First-principles data

pre-perovskite PbTiO₃ (I4/m, tetragonal), (110) biaxial strain, ε = +2% by DFT (r2SCAN) -> mean electron effective mass 1.04 m_e
potassium sodium chloride (KNaCl₂) (P3̄m1, trigonal), (0001) biaxial strain, ε = +1.5% by rev-vdW-DF2 -> mean electron effective mass 0.42 m_e
Pb2SbNbO6 (Amm2), +1.2% biaxial strain in the (001) plane by DFT-PBEsol -> mean electron effective mass 0.61 m_e
Cd₃Zn₃S₅Se (Cm, monoclinic), +1% biaxial strain parallel to (001), zero out-of-plane strain by DFT-PBEsol -> mean electron effective mass 0.12 m_e
CsKGe2Br6 (Pm), -3% uniaxial strain along [100], other dimensions held by rev-vdW-DF2 -> mean electron effective mass 0.54 m_e
SnGeSi₂O₈ (C2/m, monoclinic) by DFT-PBEsol -> mean electron effective mass 0.30 m_e
Al₃PAs₂ (P3m1, trigonal) by PBEsol+D3 -> mean electron effective mass 0.35 m_e
Sb2AsPO10 (C2), -0.75% uniaxial strain along [001] by DFT-PBE -> mean electron effective mass 0.53 m_e
Sn₃Si₃N₈ (R3, rhombohedral) by DFT (r2SCAN) -> mean electron effective mass 0.25 m_e
barium calcium hafnium oxide (BaCaHf₂O₆) (Amm2, orthorhombic) by DFT-PBEsol -> mean electron effective mass 0.62 m_e
Al4AsP3 (P-43m) by DFT (r2SCAN) -> mean electron effective mass 0.30 m_e
InAlO3 (P63/mmc), -0.75% biaxial strain in the (0001) plane by DFT-PBE -> mean electron effective mass 0.28 m_e
cubic AlN (F4̄3m, cubic), (111) biaxial strain, ε = -2% by WC -> mean electron effective mass 0.36 m_e
fergusonite YNbO4 (C2/c), +2.25% uniaxial strain along [001], other dimensions held by DFT-PBEsol (remark: doubtful) -> mean electron effective mass 1.29 m_e
wurtzite GaP (P63mc) by RPBE -> mean electron effective mass 0.18 m_e; vs measured: GaP (F-43m): electron mass = 0.25 m_e (n-type, cyclotron mass, B along [100], pulsed-field cyclotron resonance)
TiGeSi₂O₈ (P3m1, trigonal), P = 15 GPa by PBEsol+U -> mean electron effective mass 0.87 m_e
sodium bromide (NaBr) (Fm3̄m, cubic), same cell size and shape as NaCl by MS2 -> mean electron effective mass 0.32 m_e
MgZnO2 (P3m1) by DFT-PBEsol -> mean electron effective mass 0.26 m_e
In6WO12 (R-3) by PBEsol+U -> mean electron effective mass 0.24 m_e
yavapaiite-type BaSnP₂O₈, +0.8% axial strain in the [001] direction by DFT-PBEsol -> mean electron effective mass 0.65 m_e
tin oxide (SnO₂) (P6₂22, hexagonal) by DFT (r2SCAN) -> mean electron effective mass 0.37 m_e; vs measured: SnO2 (P42/mnm): electron mass = 0.3 m_e (density-of-states)
Sn₂S₃Se, sheet by DFT-PBEsol (remark: doubtful) -> mean electron effective mass 0.37 m_e
barium strontium hafnium oxide (BaSrHf₂O₆) (P4/mmm, tetragonal) by DFT-PBEsol -> mean electron effective mass 0.46 m_e
SiO₂ (C2, monoclinic), uniaxially strained by -3% along [010], zero transverse strain by PBE+D3(BJ) -> mean electron effective mass 0.58 m_e; vs measured: SiO2 (amorphous): electron mass = 0.5 m_e (film, tunnelling effective mass, thermally grown thin oxide, Fowler-Nordheim tunnelling)
Zn₂Sn₂P₃As (C2, monoclinic), (010) biaxial strain, ε = +1% by DFT-PBE -> mean electron effective mass 0.03 m_e
cubic perovskite RbPbCl₃ (Pm3̄m, cubic), P = 2 GPa by vdW-DF2 -> mean electron effective mass 0.25 m_e
indium gallium phosphide (In₂Ga₃P₅) (R3m, rhombohedral) by DFT-PBEsol -> mean electron effective mass 0.11 m_e
AgLiClBr (P3m1, trigonal) by DFT-PBE -> mean electron effective mass 0.35 m_e
Ga4N3Cl3, sheet by DFT (LDA) -> mean electron effective mass 0.37 m_e
indium gallium aluminum oxide (In₂GaAlO₆) (P6̄m2, hexagonal) by DFT-PBEsol -> mean electron effective mass 0.23 m_e
cubic perovskite SrTiO₃, +1% axial strain in the [110] direction by PW91 -> mean electron effective mass 0.58 m_e; vs measured: SrTiO3 (Pm-3m): electron mass = 1.8 mₑ (roughly, a density-of-states mass, at light doping, below 9 K, from the electronic specific heat, on Nb-doped single crystals)
sodium yttrium gold chloride (Na₂YAuCl₆) (Fm3̄m, cubic) by DFT-PBE -> mean electron effective mass 0.39 m_e